Simulation summary

formula & symmetry & case & observed & method & remark & result \\
\hline
InGaAl2O6 & Cm & - & - & AM05 & - & enthalpy of formation -2.27 eV per atom \\
GeSi5N8 & I-4 & neutral N vacancy (next to 1 Ge and 2 Si), 28-atom cell & - & LAK & - & total magnetic moment per cell 1 μB; largest local spin magnetic moment μ_spin 0.186 μB \\
Ga & Cmce & Pb substituting for Ga, under +2.4% of biaxial strain in the (100) plane, 25% Pb & - & DFT (LDA) & - & density of states N(E) averaged over approximately EF ± 0.4 eV 0.399 states/eV per atom \\
SbVO₄ (100) & I4̄m2 & 3.9 Å film & - & DFT-PBE & - & E_vac − E_CBM 4.34 eV \\
tantalum arsenide TaAs & - & slab cut parallel to the (100) plane, about 9 Å thick, with Ge for the outermost As & - & SCAN & - & electron work function 4.76 eV \\
FeCu intermetallic & P4/mmm & - & FeCu (alloy, Fm-3m): formation enthalpy = 25.99 kJ/mol (DSC heat of decomposition into Fe and Cu) & DFT-PBEsol & - & enthalpy of formation 0.17 eV per atom \\
Ga₂In₄As₅P & Cm & - & - & DFT (LDA) & - & V/N 25.3 Å^3/atom \\
ordered Mg₀.₆Zn₀.₄O & R3̄m & V_Zn⁰, 40-atom cell, from the pure elements & - & PW91 & doubtful: it includes the strain energy of another functional's geometry & formation energy E_f 5.05 eV \\
β-TaNO (010) & P2₁/c & 10.1 Å film & - & PW91 & doubtful: it includes the strain energy of another functional's geometry & surface energy per unit area 3.00 J m-2 \\
ferroelectric NbLiO₃ & R3c & - & volume = 10.62 Å³/atom (293 K, diffraction) & DFT-PBE & - & V/N 10.9 Å^3/atom \\
indium manganese oxide InMnO₃ & P6₃/mmc & - & InMnO3 (hexagonal manganite, P63cm): ordered moment = 3.25 μB (for Mn, 1.5 K, neutron powder diffraction) & vdW-DF & not the ground state & density of states N(E) averaged over approximately EF ± 0.4 eV 0.164 states/eV per atom; spin polarisation of the electronic states near the Fermi level 5.18 %; largest local spin magnetic moment μ_spin 3.451 μB \\
barium chloride BaCl₂ & - & slab cut parallel to the (110) plane, about 10 Å thick & - & HSE06@PBE & - & calculated direct band gap 6.031 eV \\
CdI2-type HfSe₂ & - & two-dimensional crystal, 1 layer & bulk HfSe2 (CdI2 type, P-3m1): band gap = 1.13 eV (indirect, optical absorption) & GLLB-SC & - & calculated electronic band gap 1.25 eV \\
Al4P3As & Cm & (010) surface, 9.8 Å film & - & DFT-PBEsol & - & calculated electronic band gap 0.84 eV \\
gadolinium palladium phosphide GdPd₂P₂ & I4/mmm & (100) surface plane, 8.2 Å film & - & DFT-PBE & - & largest local spin magnetic moment μ_spin 6.923 μB \\
BeGePAs (112̄0) & R3m & 7.6 Å film & - & DFT-PBE & - & E_vac − E_CBM 4.76 eV \\
α-SnO & P4/nmm & sheet, 4 layers & SnO (P4/nmm): electron affinity = 3.8 eV (printed film about 4 nm thick, UPS) & r2SCAN+rVV10 & - & E_vac − E_CBM 3.97 eV \\
magnesium oxide MgO & R3̄m & under -2.4% of biaxial strain in the (111) plane & unstrained MgO (Fm-3m): band gap = 7.67 eV (ground-state structure, not zinc-blende; at Γ) & DFT-HSE06 & - & calculated largest eigenvalue gap in the neighborhood of the Fermi level 6.530 eV; calculated occupied-unoccupied gap 6.530 eV \\
K₂Au₃ intermetallic & - & slab cut parallel to the (100) plane, about 7 Å thick & - & DFT-PBEsol & - & calculated electronic band gap 0.00 eV \\
YAlO3 & - & (11-20) film, about 11 Å thick (on the ordered crystal's own axes), with Se for the outermost O & - & DFT-PBE & - & IP 6.97 eV \\
2H-MoTe2 & P63/mmc & Bi substituting for Mo, under -2% of biaxial strain in the (0001) plane, 1 in 8 & - & rev-vdW-DF2 & - & calculated occupied-unoccupied gap 0.000 eV \\
zinc-blende GaSb & F-43m & (110) surface, 13.2 Å film & ionisation energy = 4.76 eV (single crystal, (110) face, photoelectric threshold) & DFT-r2SCAN & - & IP 4.70 eV \\
theta-Al₂O₃ (001) & - & 5.4 Å film & - & DFT (LDA) & - & IP 6.89 eV \\
Pt & - & Ga_Pt, 1 in 27 & - & DFT-PBE & - & lattice parameter along the a axis 3.962 Å; average bond length at the dopant site (12 nearest neighbors) 2.773 Å; relative variation of the volume per atom -0.293 % \\
ordered Rb₀.₅K₀.₅Cl (112̄0) & R3̄m & 9.0 Å film & - & PBE+D3(BJ) & - & E_vac − E_CBM 1.40 eV \\
ordered Hf₀.₅Zr₀.₅O₂ (100) & Pmmn & 7.1 Å film & - & DFT-PBE & - & IP 5.79 eV \\
In₃P₂As & P3m1 & Cd_In (next to 3 As and 1 P), 1 in 12 & - & PBE+D3(BJ) & doubtful & total magnetic moment per cell 0.210 μB; largest local spin magnetic moment μ_spin 0.027 μB \\
Sn5Ge & P1 & In substituting for Sn (site 8 of 10), 1 in 20 & - & MACE-MPA-0 (machine-learned potential) & - & energy of substitution 0.11 eV \\
ordered GaSe₀.₅S₀.₅ & Cm & - & - & r2SCAN+D3(BJ) & - & V/N 23.0 Å^3/atom \\
zirconium nitride ZrN & - & slab cut parallel to the (101̄0) plane, about 8 Å thick, with Hf for the outermost Zr & - & r2SCAN+rVV10 & - & electron work function 3.97 eV \\
trigonal Te & P3₂21 & - & volume = 33.94 Å³/atom (diffraction) & MACE-MPA-0+D3(BJ) (machine-learned potential) & doubtful: it relaxed to a cell whose proportions differ from the given one's by over 8% & V/N 30.8 Å^3/atom \\
PdPTe & Cm & neutral Te-on-Pd antisite, 24-atom cell, from the pure elements & - & DFT (LDA) & - & formation energy E_f 1.20 eV \\